First-principles data

1. Sn5In2V3 (space group Amm2, No. 38): r2SCAN maximum local moment m_max 2.21 μ_B, magnetisation μ0M 0.00 T, spin polarization ratio at the Fermi energy (absolute value) 0.00 %
2. Y2NbO5 (space group Pnma): r2SCAN maximum local moment m_max 0.38 μ_B, magnetisation μ0M 0.00 T, energetic preference for ferromagnetism over the lowest-lying alternative ordering -1 meV per magnetic atom
3. Mn3MgTe4 (space group P4/nmm, No. 129): r2SCAN+rVV10 maximum local moment m_max 4.15 μ_B, magnetisation μ0M 0.00 T, energetic preference for ferromagnetism over the lowest-lying alternative ordering -389 meV per magnetic atom
4. Cr6B (space group P4/mmm, No. 123): r2SCAN maximum local moment m_max 2.49 μ_B, magnetisation μ0M 0.36 T, spin polarization ratio at the Fermi energy (absolute value) 9 %
5. PtIrBr7 (space group Cmmm): r2SCAN+rVV10 (remark: the magnetic order is undecided) maximum local moment m_max 0.39 μ_B, magnetisation μ0M 0.03 T, spin polarization ratio at the Fermi energy (absolute value) 52 %
6. ZnNiMn2 (space group Fm-3m, No. 225): r2SCAN maximum local moment m_max 3.72 μ_B, magnetisation μ0M 1.82 T, spin polarization ratio at the Fermi energy (absolute value) 23 %, energetic preference for ferromagnetism over the lowest-lying alternative ordering 54 meV per magnetic atom
7. IrInO (space group P4/nmm, No. 129): r2SCAN (remark: the magnetic order is undecided) maximum local moment m_max 0.40 μ_B, magnetisation μ0M 0.10 T, spin polarization ratio at the Fermi energy (absolute value) 8 %, energetic preference for ferromagnetism over the lowest-lying alternative ordering 0.0 meV per magnetic atom
8. CrP2N5 (space group P1, No. 1): r2SCAN+rVV10 (remark: the magnetic order is undecided) maximum local moment m_max 3.09 μ_B, magnetisation μ0M 0.35 T, energetic preference for ferromagnetism over the lowest-lying alternative ordering 0.0 meV per magnetic atom
9. MnLa2SrO6 (space group C2/c, No. 15): r2SCAN+U maximum local moment m_max 2.62 μ_B, magnetisation μ0M 0.00 T, energetic preference for ferromagnetism over the lowest-lying alternative ordering -2 meV per magnetic atom
10. Cr5B (space group Cmcm, No. 63): r2SCAN maximum local moment m_max 2.21 μ_B, magnetisation μ0M 0.00 T, spin polarization ratio at the Fermi energy (absolute value) 0.00 %, energetic preference for ferromagnetism over the lowest-lying alternative ordering -140 meV per magnetic atom
11. RuMn2O6 (space group P42/mnm, No. 136): r2SCAN maximum local moment m_max 2.50 μ_B, magnetisation μ0M 0.54 T
12. AlTiAs2 (space group Pnma, No. 62): r2SCAN+rVV10 maximum local moment m_max 0.58 μ_B, magnetisation μ0M 0.00 T, spin polarization ratio at the Fermi energy (absolute value) 0.00 %, energetic preference for ferromagnetism over the lowest-lying alternative ordering -12 meV per magnetic atom
13. MgScHfTiO6 (space group R3): r2SCAN maximum local moment m_max 0.62 μ_B, magnetisation μ0M 0.00 T, energetic preference for ferromagnetism over the lowest-lying alternative ordering -3 meV per magnetic atom
14. Sc9B (space group P-6m2, No. 187): r2SCAN (remark: the magnetic order is undecided) maximum local moment m_max 0.46 μ_B, magnetisation μ0M 0.29 T, spin polarization ratio at the Fermi energy (absolute value) 15 %, energetic preference for ferromagnetism over the lowest-lying alternative ordering 0.0 meV per magnetic atom
15. MgCo2O3 (space group I4/mmm): r2SCAN+U maximum local moment m_max 2.59 μ_B, magnetisation μ0M 0.00 T, energetic preference for ferromagnetism over the lowest-lying alternative ordering -65 meV per magnetic atom
16. Ba3ScInN4 (space group C2/c): r2SCAN maximum local moment m_max 0.23 μ_B, magnetisation μ0M 0.00 T, spin polarization ratio at the Fermi energy (absolute value) 0.00 %, energetic preference for ferromagnetism over the lowest-lying alternative ordering -40 meV per magnetic atom
17. Mn3Co4Pt (space group Amm2): r2SCAN maximum local moment m_max 3.72 μ_B, magnetisation μ0M 1.18 T, spin polarization ratio at the Fermi energy (absolute value) 51 %, energetic preference for ferromagnetism over the lowest-lying alternative ordering -19 meV per magnetic atom
18. 4H-BaMnO3 (space group P63/mmc): r2SCAN+U maximum local moment m_max 2.56 μ_B, magnetisation μ0M 0.00 T, energetic preference for ferromagnetism over the lowest-lying alternative ordering -56 meV per magnetic atom; vs experimental value: BaMnO3 (P63cm): ordered moment 1.31 μB (for Mn, at 1.7 K, by neutron diffraction, on a powder)
19. V4MnO5 (space group Cmc21, No. 36): r2SCAN+U maximum local moment m_max 4.16 μ_B, magnetisation μ0M 0.00 T, energetic preference for ferromagnetism over the lowest-lying alternative ordering -289.9 meV per magnetic atom
20. Cu3NiO5 (space group P-1): r2SCAN+U (remark: the magnetic order is undecided) maximum local moment m_max 1.62 μ_B, magnetisation μ0M 0.00 T, spin polarization ratio at the Fermi energy (absolute value) 0.00 %, energetic preference for ferromagnetism over the lowest-lying alternative ordering -21 meV per magnetic atom
21. GaFe7Mn2Ba2O16 (space group Pc, No. 7): r2SCAN+U maximum local moment m_max 4.10 μ_B, magnetisation μ0M 0.00 T, energetic preference for ferromagnetism over the lowest-lying alternative ordering -308 meV per magnetic atom
22. CoLi2P4O12 (space group P-1, No. 2): HSE06 maximum local moment m_max 2.66 μ_B, magnetisation μ0M 0.00 T, energetic preference for ferromagnetism over the lowest-lying alternative ordering -1 meV per magnetic atom
23. BaMoO3 (space group P63/mmc): r2SCAN maximum local moment m_max 0.65 μ_B, magnetisation μ0M 0.00 T, spin polarization ratio at the Fermi energy (absolute value) 0.00 %
24. BiCa2SrN3 (space group P21/m, No. 11): r2SCAN maximum local moment m_max 0.23 μ_B, magnetisation μ0M 0.00 T, spin polarization ratio at the Fermi energy (absolute value) 0.00 %
25. Fe2SBr2 (space group Fmm2): r2SCAN maximum local moment m_max 3.34 μ_B, magnetisation μ0M 0.00 T, energetic preference for ferromagnetism over the lowest-lying alternative ordering -105 meV per magnetic atom
26. CoSbO3 (space group R-3): r2SCAN+U+rVV10 maximum local moment m_max 2.59 μ_B, magnetisation μ0M 0.00 T, energetic preference for ferromagnetism over the lowest-lying alternative ordering -13 meV per magnetic atom
27. Mn2VLa (space group P4/nmm, No. 129): r2SCAN maximum local moment m_max 3.53 μ_B, magnetisation μ0M 0.06 T, spin polarization ratio at the Fermi energy (absolute value) 7 %
28. TaFe2Ca2N5 (space group C2/m, No. 12): r2SCAN maximum local moment m_max 3.12 μ_B, magnetisation μ0M 0.00 T, energetic preference for ferromagnetism over the lowest-lying alternative ordering -332 meV per magnetic atom
29. Mo3GaO6 (space group P1, No. 1): r2SCAN (remark: the magnetic order is undecided) maximum local moment m_max 0.26 μ_B, magnetisation μ0M 0.00 T, spin polarization ratio at the Fermi energy (absolute value) 28 %, energetic preference for ferromagnetism over the lowest-lying alternative ordering -2 meV per magnetic atom
30. PtSeO5 (space group P3, No. 143): r2SCAN+rVV10 (remark: the magnetic order is undecided) maximum local moment m_max 0.57 μ_B, magnetisation μ0M 0.04 T, energetic preference for ferromagnetism over the lowest-lying alternative ordering -18 meV per magnetic atom
31. Cr5Si3 (space group P63/mcm, No. 193): PBEsol maximum local moment m_max 0.85 μ_B, magnetisation μ0M 0.00 T, spin polarization ratio at the Fermi energy (absolute value) 0.00 %, energetic preference for ferromagnetism over the lowest-lying alternative ordering -7 meV per magnetic atom
32. VBi2O4 (space group P1, No. 1): r2SCAN+U+rVV10 (remark: the magnetic order is undecided) maximum local moment m_max 0.72 μ_B, magnetisation μ0M 0.01 T, spin polarization ratio at the Fermi energy (absolute value) 1 %